We ran GW (G₀W₀@r²SCAN) on ordered Mg0.5Cd0.5O (space group R3m, No. 160) (at 8 GPa) and found that its calculated smallest valence-to-conduction band gap at the same k-point is 2.339 eV.
We ran rMS-RPBEl on MgZnHgO3 (space group P2/m, No. 10) (+1% uniaxial strain along [001]) and found that its calculated smallest valence-to-conduction band gap at the same k-point is 1.135 eV.
We ran OFR2 on ScTaO4 (space group I-4m2) (-0.75% uniaxial strain along [001]) and found that its calculated smallest valence-to-conduction band gap at the same k-point is 3.042 eV.
When Lu2Sc3In2N7 (space group R3m, No. 160) is calculated with RS-DDH+SOC, the calculated smallest valence-to-conduction band gap at the same k-point is 2.129 eV.
When MgZnO2 (space group I41/amd) is calculated with TPSSh, the calculated smallest valence-to-conduction band gap at the same k-point is 4.118 eV. In experiments on MgZnO2 (alloy, P63mc), the band gap is 4.5 eV (film).
We ran hybrid DFT (HSE06) on ordered Na2LiP0.5Sb0.5 (space group Amm2, No. 38) and found that its calculated smallest valence-to-conduction band gap at the same k-point is 1.378 eV.
We ran DFT (r2SCAN) on CdBi2Te2Se2 (space group C2, No. 5) (on the lattice of CdIn2Te2Se2) and found that its calculated smallest valence-to-conduction band gap at the same k-point is 0.971 eV.
When orthorhombic LaTaO4 is calculated with hybrid DFT (HSE06), the calculated smallest valence-to-conduction band gap at the same k-point is 5.180 eV.
We ran r²SCAN50 on Na2TlInI4 (space group P2/m, No. 10) and found that its calculated smallest valence-to-conduction band gap at the same k-point is 5.227 eV.
We ran GW (G₀W₀@r²SCAN) on Cs2NaLiSe2 (space group P-4m2) and found that its calculated smallest valence-to-conduction band gap at the same k-point is 4.253 eV.
We ran optB86b-vdW on AgTlTe (space group P4/nmm, No. 129) and found that its calculated smallest valence-to-conduction band gap at the same k-point is 0.883 eV.
When CsPN2 (space group Fd-3m, No. 227) is calculated with DFT (r2SCAN), the calculated smallest valence-to-conduction band gap at the same k-point is 3.114 eV.
When YAgSe2 (space group C2, No. 5) is calculated with hybrid DFT (HSE06), the calculated smallest valence-to-conduction band gap at the same k-point is 2.941 eV.
We ran DFT (PBEsol) on Ca4PCl5 (space group C2/m, No. 12) and found that its calculated smallest valence-to-conduction band gap at the same k-point is 1.845 eV.
We ran hybrid DFT (HSE06) on CaAl2O4 (space group P21/m, No. 11) (-0.8% biaxial strain in the (001) plane) and found that its calculated smallest valence-to-conduction band gap at the same k-point is 6.920 eV, its E_strain is 1.726 meV/atom and its mean in-plane stress (negative in compression) is -3.392 GPa.
We ran hybrid DFT (HSE06) on ordered ZnSn0.5Ge0.5P2 (space group I-4, No. 82) and found that its calculated smallest valence-to-conduction band gap at the same k-point is 2.014 eV.
When MoTe2 (space group P-6m2, No. 187) is calculated with DFT (LDA), the calculated smallest valence-to-conduction band gap at the same k-point is 1.016 eV. Measurements on MoTe2 (P63/mmc) find a smallest direct gap of 1.06 eV (spectroscopic ellipsometry).
We ran HISS+SOC on ordered AgIn0.5Ga0.5Se0.5Te1.5 (space group P1, No. 1) (at 4 GPa) and found that its calculated smallest valence-to-conduction band gap at the same k-point is 1.510 eV.
When 27R-SiC (space group R3m) (-2% uniaxial strain along [0001]) is calculated with DFT (r2SCAN), the calculated smallest valence-to-conduction band gap at the same k-point is 3.597 eV. When unstrained SiC (3C, F-43m) is measured, the smallest direct gap is 6.0 eV (298 K).
When PbO2 (space group P42/mnm, No. 136) (on the lattice of SnO2) is calculated with DFT (PBEsol) (remark: doubtful: the gap is so narrow that the bands may be crossed or inverted), the calculated smallest valence-to-conduction band gap at the same k-point is 0.116 eV.
When Rb2CsIrO6 (space group Fm-3m, No. 225) is calculated with hybrid DFT (HSE06), the calculated smallest valence-to-conduction band gap at the same k-point is 1.482 eV and the median ħω of optical transitions is 2.996 eV.
We ran GW (G₀W₀@LDA) on fluorite-type SrCl2 (-1.2% biaxial strain in the (111) plane) and found that its calculated smallest valence-to-conduction band gap at the same k-point is 7.933 eV. As measured, unstrained SrCl2 (Fm-3m) has a band gap of 7.5 eV (Cl K and L2).
We ran DFT (r2SCAN) on RbLiCu2Br4 (space group I222) and found that its calculated smallest valence-to-conduction band gap at the same k-point is 3.043 eV.
When rock-salt MgSe (space group Fm-3m) (+1.2% uniaxial strain along [001]) is calculated with DD-r²SCANH, the calculated smallest valence-to-conduction band gap at the same k-point is 4.136 eV. In experiments on unstrained MgSe (zinc blende, F-43m), the band gap is 4.05 eV (300 K).